Calculated properties

compound & symmetry & system & functional & result & experiment \\
\hline
Sc$_2$AlN$_3$ & C2/m, no. 12 & neutral Al-on-Sc antisite (site 1 of 2), pure-element reservoirs, 24-atom supercell & DFT-PBEsol & E$_f$ 1.51 eV & - \\
Si$_5$C$_3$ & - & nanosheet & DFT-PBE & electron affinity χ 3.57 eV & - \\
IrCoCdSi & P4mm, no. 99 & - & DFT-PBEsol & formation enthalpy -0.33 eV per atom & - \\
cubic cobalt monogermanide & - & - & PET-OMat-S (machine-learned potential) & atomic volume 12.5 Å^3/atom & - \\
CaCu5-type SrPt$_5$ & - & - & MACE-MPA-0 (machine-learned potential) & atomic volume 19.2 Å^3/atom & volume 18.35 Å³/atom (diffraction) \\
ordered AlP$_{0.4}$As$_{0.6}$ & R3m, no. 160 & Sn atom occupying an As lattice site (site 1 of 3), on 1 of 9 sublattice sites & DFT (r2SCAN) & computed largest energy gap near the Fermi level 0.847 eV; computed E$_{LUMO}$ − E$_{HOMO}$ 0.000 eV & - \\
AgCuZn$_2$ & P4/mmm, no. 123 & (1 1 0) facet, 4.3 Å thick film & DFT-PBE & specific surface energy 0.90 J m⁻² & - \\
ordered SrAl$_{0.25}$Ga$_{0.75}$SiH & P3m1, no. 156 & - & PET-OMat-S (machine-learned potential) & elastic constant C$_{44}$ 42.55 GPa; ω$_{max}$(Γ) of the simulation cell 1240 cm⁻¹; mixing energy relative to SrAlSiH and SrGaSiH in the P3m1 structure 1.226 meV per atom; ν (Hill average) 0.175; longitudinal sound speed in the polycrystalline material 5.296 km s⁻¹; transverse sound velocity v$_t$ of the polycrystalline aggregate 3.325 km s⁻¹ & - \\
HfTiC & R3m, no. 160 & (11$\bar{2}$0) facet, 4.8 Å thick film & DFT-PBEsol & specific surface energy 3.00 J m⁻² & - \\
ordered GeS$_{0.5}$Se$_{0.5}$ & - & nanosheet & hybrid DFT (HSE06) & electron affinity χ 3.05 eV & - \\
orthorhombic Na4O8SSe & F222, orthorhombic & - & DFT-PBE & transverse sound velocity v$_t$ of the polycrystalline aggregate 2.695 km s⁻¹; Debye characteristic temperature from elastic data 371.3 K & - \\
La3Si2 & P4/mbm & As substituting for Si, 1 in 12 & PET-OMat-S (machine-learned potential) & substitution energy -1.17 eV & - \\
MgCdSe2 & P3m1 & neutral Mg vacancy, 36-atom cell & DFT (r2SCAN) & avg. 1NN radial relaxation around the defect (+ outward, − inward) -0.034 Å; displacement d$_{max}$ of the most displaced host atom 0.243 Å & - \\
disilicon dinitride oxide & - & film, in (010) orientation,, approximately 8 Å thick, with Sb on the outermost N sites & DFT-PBE & computed E$_g$ (direct) 1.400 eV & - \\
tetradymite-type Sb$_2$SeTe$_2$ & - & nanosheet, 2-layer & DFT (LDA) & electron affinity χ 4.64 eV & - \\
TiGeSi & C2/c, no. 15 & (0 0 1) facet, 10.9 Å thick film & DFT (r2SCAN) & specific surface energy 1.80 J m⁻² & - \\